RhPt5Sn2 (space group Pbam) was studied in r2SCAN, where its calculated band gap equals 0.0 eV. Li4NdHo3Se8 (space group R-3m) was studied in HSE06 (remark: 4f levels left out), where its calculated band gap equals 2.3 eV. tetralithium silicate (space group Cmcm) was studied in r2SCAN, where its calculated band gap equals 6.2 eV. NaCu2PSe4 (space group I-42m) was studied in HSE06, where its calculated band gap equals 2.0 eV. Within HSE06, Sb3O7F (space group Cmmm) is found to have a calculated band gap of 1.1 eV. NbFeSi (space group P21/m) was studied in r2SCAN, where its calculated band gap equals 0.0 eV. PdCrTaO6 (space group P42nm) was studied in HSE06, where its calculated band gap equals 1.9 eV. ZrTi2Ni2Pd2As4 (space group Pm) was studied in HSE06, where its calculated band gap equals 0.0 eV. YbSb2O4Cl (space group P4/mmm) was studied in r2SCAN, where its calculated band gap equals 0.2 eV. hexagonal cesium cadmium trichloride (space group P63/mmc) was studied in HSE06, where its calculated band gap equals 4.0 eV. When CsCdCl3 (P63/mmc) is measured, the optical gap is 4.75 eV (optical absorption). Cs2CuBrCl6 (space group I4/mmm) was studied in HSE06, where its calculated band gap equals 1.4 eV. Within r2SCAN+rVV10, C15H16INO (space group P-1) is found to have a calculated band gap of 1.9 eV. Within HSE06, HfNi5Si (space group P4/mmm) is found to have a calculated band gap of 0.0 eV. HgBiAs (space group Cmcm) was studied in r2SCAN+rVV10, where its calculated band gap equals 0.0 eV. Within HSE06, Sr7CaCoFe7O24 (space group R3m) is found to have a calculated band gap of 0.0 eV. Within HSE06, BiSc2SbO8 (space group Cmmm) is found to have a calculated band gap of 2.1 eV.